First-principles data

hexagonal LiTaSe2 (#194), on the lattice of LiTaS2 / SevenNet-0 (machine-learned potential) (remark: without LO-TO splitting) / highest Γ-point phonon frequency: 439 cm-1
TiNbMo2N4 (P-3m1) / MACE-MPA-0 (machine-learned potential) (remark: without LO-TO splitting) / highest Γ-point phonon frequency: 550 cm-1
tetragonal Rb2SnCl4I2 (#139) / MACE-MPA-0 (machine-learned potential) (remark: without LO-TO splitting) / highest Γ-point phonon frequency: 269 cm-1
Hf2CrMoN2 (Amm2) / DFT (PBEsol) (remark: without LO-TO splitting) / highest Γ-point phonon frequency: 666 cm-1
hexagonal PtCoAl (#194) / EAM (force field) (remark: without LO-TO splitting) / highest Γ-point phonon frequency: 332 cm-1
tetragonal Ti5WZn2 (#139) / PET-OMAD-S (machine-learned potential) (remark: without LO-TO splitting) / highest Γ-point phonon frequency: 248 cm-1
monoclinic ZrSn3S4Te4 (#5) / MACE-MPA-0 (machine-learned potential) (remark: without LO-TO splitting) / highest Γ-point phonon frequency: 293 cm-1
cubic Zr4Mo7Ge6 (#229) / MACE-MPA-0 (machine-learned potential) (remark: without LO-TO splitting) / highest Γ-point phonon frequency: 217 cm-1
tetragonal Co4Pt5Cu (#123) / r2SCAN meta-GGA (remark: without LO-TO splitting) / highest Γ-point phonon frequency: 262 cm-1
rhombohedral Hf3V2C2N3 (#160) / MACE-MPA-0 (machine-learned potential) (remark: without LO-TO splitting) / highest Γ-point phonon frequency: 576 cm-1
α-cristobalite SiO2 (P41212) / PET-OMat-S (machine-learned potential) (remark: without LO-TO splitting) / highest Γ-point phonon frequency: 1176 cm-1 [measured: highest zone-centre phonon 1196 cm⁻¹ (powder, infrared spectroscopy)]
tetragonal Pd8Mn (#139) / MACE-MPA-0 (machine-learned potential) (remark: without LO-TO splitting) / highest Γ-point phonon frequency: 190 cm-1
cubic CdIn3Ir4Rh4Al4 (#215) / SevenNet-0 (machine-learned potential) (remark: without LO-TO splitting) / highest Γ-point phonon frequency: 278 cm-1
rhombohedral RbSbSeTe (#160) / PET-OMAD-S (machine-learned potential) (remark: without LO-TO splitting) / highest Γ-point phonon frequency: 163 cm-1
tetragonal SrMnNiAs2 (#119) / MACE-MPA-0 (machine-learned potential) (remark: doubtful: it relaxed to a cell whose proportions differ from the given one's by over 8%; without LO-TO splitting) / highest Γ-point phonon frequency: 224 cm-1
rhombohedral Fe6InSi (#166) / SevenNet-l3i5 (machine-learned potential) (remark: without LO-TO splitting) / highest Γ-point phonon frequency: 384 cm-1
trigonal W2Ru7Ir (#156) / DFT (PBEsol) (remark: without LO-TO splitting) / highest Γ-point phonon frequency: 254 cm-1
orthorhombic LaAuO3 (#40) / DFT (PBEsol) (remark: without LO-TO splitting) / highest Γ-point phonon frequency: 646 cm-1
rhombohedral RaPdCl6 (#166) / PET-MAD-S 1.6 (machine-learned potential) (remark: without LO-TO splitting) / highest Γ-point phonon frequency: 302 cm-1
orthorhombic InAl5SbAs5 (#25) / DFT (PBEsol) (remark: without LO-TO splitting) / highest Γ-point phonon frequency: 368 cm-1
hexagonal ordered In0.25Al0.75Te (#186) / MACE-MPA-0+D3(BJ) (machine-learned potential) (remark: without LO-TO splitting) / highest Γ-point phonon frequency: 374 cm-1
tetragonal Pt5Al (#123) / EAM (force field) (remark: without LO-TO splitting) / highest Γ-point phonon frequency: 280 cm-1
rhombohedral InGaMgO4 (#160) / DFT (PBEsol) (remark: without LO-TO splitting) / highest Γ-point phonon frequency: 646 cm-1
tetragonal Ir2CoCuAl2 (#99) / PET-OMat-S (machine-learned potential) (remark: without LO-TO splitting) / highest Γ-point phonon frequency: 406 cm-1
trigonal Tl2LiCrH6 (#164) / DFT (PBEsol) (remark: without LO-TO splitting) / highest Γ-point phonon frequency: 1500 cm-1
orthorhombic Ir3Co2 (#65) / r2SCAN meta-GGA (remark: doubtful; without LO-TO splitting) / highest Γ-point phonon frequency: 336 cm-1
monoclinic Ta2Pd3Au4 (#12) / PET-MAD-S 1.6 (machine-learned potential) (remark: without LO-TO splitting) / highest Γ-point phonon frequency: 189 cm-1
tetragonal TaMoCo6 (#107) / SevenNet-0 (machine-learned potential) (remark: without LO-TO splitting) / highest Γ-point phonon frequency: 223 cm-1
orthorhombic Re5Fe3 (#65) / DFT (PBEsol) (remark: without LO-TO splitting) / highest Γ-point phonon frequency: 238 cm-1
trigonal AuSnSb (#156) / SevenNet-l3i5 (machine-learned potential) (remark: without LO-TO splitting) / highest Γ-point phonon frequency: 99 cm-1
tetragonal Co2CuAl (#123) / EAM (force field) (remark: without LO-TO splitting) / highest Γ-point phonon frequency: 320 cm-1
Co2Ag2GaSb (P-6m2) / MACE-MPA-0 (machine-learned potential) (remark: without LO-TO splitting) / highest Γ-point phonon frequency: 203 cm-1